Benchmark for Na2MnCl4 (Pbam)

Volume. Calculations give 23.41 Å³/atom with MACE-MPA-0 (machine-learned potential), 22.47 Å³/atom with r²SCAN, 23.26 Å³/atom with PET-OMat-S (machine-learned potential), 23.21 Å³/atom with PBE, 22.61 Å³/atom with r²SCAN+U, 22 Å³/atom with PBEsol, 23.2 Å³/atom with SevenNet-l3i5 (machine-learned potential), 23.22 Å³/atom with SevenNet-0 (machine-learned potential), 21.95 Å³/atom with r²SCAN+rVV10, 22.08 Å³/atom with r²SCAN+U+rVV10 and 23.15 Å³/atom with CHGNet 0.3.0 (machine-learned potential). Measurements give 22.66 Å³/atom (diffraction).

Density. Calculations give 2.61 g/cm³ with r²SCAN+U+rVV10, 2.608 g/cm³ with PBEsol, 2.55 g/cm³ with r²SCAN+U, 2.62 g/cm³ with r²SCAN+rVV10, 2.56 g/cm³ with r²SCAN and 2.48 g/cm³ with PBE. In the lab it is 2.54 g/cm³ (Sr2PbO4 type, single crystal, X-ray density) and 2.53 g/cm³ (Sr2PbO4 type, single crystal, flotation in toluene).